DFT results

Within DFT (PBEsol), magnetite (Fe₃O₄) (biaxial ε_∥ = -1.6%, (001) plane) is found to have a volume of 10.0 Å³/atom. Experimentally, unstrained Fe3O4 (Fd-3m) has a volume of 10.57 Å³/atom (diffraction).

Fe₃TlSn [Pnma] was studied in DFT (PBE), where its lattice constant a equals 7.317 Å, its lattice constant b equals 5.382 Å and its lattice constant c equals 8.424 Å.

HgCuMgO₃ [Pmm2] (at 12 gigapascals) was studied in DFT (PBEsol), where its calculated band gap equals 0.00 eV.

Within DFT (PBE), B2 HfRu [Pm3̄m] is found to have a density of states within about 0.2 eV of the Fermi level of 0.228 states/eV per atom and a mean Fermi velocity of 7.271 10⁵ m/s.

HfZr₂TiO₈ [Pm] (under uniaxial strain of +1% in the [001] direction, other dimensions fixed) was studied in DFT-LDA, where its hole mass (harmonic mean over directions) equals 2.442 m_e, its energy relative to the unstrained cell equals 0.848 meV/atom and its uniaxial stress, positive in tension equals 1.375 GPa.

m-Li₂ZrO₃ (biaxial ε_∥ = +1.5%, (001) plane) was studied in DFT (PBE), where its volume equals 10.6 Å³/atom.

B2NSb [P-6m2] was studied in DFT-LDA (remark: doubtful: it relaxed to a cell whose proportions differ from the given one's by over 8%), where its formation energy equals 1.56 eV/atom.

Mo₃Cr₃Ga₂ [R32] was studied in LDA (VWN), where its density of states within about 0.2 eV of the Fermi level equals 0.628 states/eV per atom.

TiWCr₂C₂ [P4mm] was studied in DFT (PBEsol), where its volume equals 10.7 Å³/atom.

MnFe₂Ni₃ [P2/m] (biaxial ε_∥ = +3%, (001) plane) was studied in DFT (PBE), where its lattice constant a equals 4.472 Å, its lattice constant b equals 2.668 Å, its lattice constant c equals 6.093 Å, its density equals 7.833 g/cm³, its mean distance to the nearest neighbour equals 2.484 Å and its shortest distance from Fe to its first shell of neighbours equals 2.432 Å.

Ag3Sb [Pmm2] was studied in r2SCAN meta-GGA, where its longest distance from Ag to its first shell of neighbours equals 3.206 Å.

TaZr₄Ti₃Si₈ [Pm] was studied in rSCAN, where its density of states within about 0.4 eV of the Fermi level equals 0.353 states/eV per atom.